DFT results

Calculations on TaNbVC$_2$ (space group R3m) ([0001] axis strained uniaxially by +1.5%) with MS2 yield a density of states within about 0.2 eV of the Fermi level of 0.387 states/eV per atom.
Calculations on B$_2$NP (space group R3m) (+3% isotropic strain within the (0001) plane) with PBE yield an energy relative to the unstrained cell of 23.38 meV/atom and a mean in-plane stress, positive in tension of 13.45 GPa.
With GFN1-xTB (tight binding), we obtain for a sheet of ordered MoSe$_{0.5}$S$_{1.5}$ (under an in-plane biaxial strain of +1.6%) an energy relative to the unstrained cell of 5.115 meV/atom and a mean in-plane stress, positive in tension of 1.584 N/m.
With GLLB-SC, we obtain for GeSn$_2$N$_4$ (space group P2$_1$/m) (external pressure of 5 GPa) a calculated band gap of 2.06 eV.
With LDA, we obtain for MnFe$_2$PtNi$_8$ (space group Pmmm) a volume of 10.8 Å³ per atom.
Measurements on unstrained NiMn (Pm-3m) find a volume of 13.23 Å³/atom (diffraction). Calculations on B2 NiMn (space group Pm-3m) (-4.5% uniaxial strain along [111]) with MEAM (force field) yield a volume of 11.4 Å³ per atom.
When NiSi (Pnma) is measured, the volume is 12.10 Å³/atom (diffraction). Calculations on NiSi (space group P6$_3$/mmc) (NiAs-type input structure) with MACE-MPA-0 (machine-learned potential) yield a volume of 12.7 Å³ per atom.
With PBEsol, we obtain for CuAu-I Ga$_{0.5}$Al$_{0.5}$As a shear modulus (Hill average) of 41.11 GPa, a Young's modulus (Hill average) of 103.4 GPa and an energy relative to the Pmc21 structure of -8.04 meV/atom.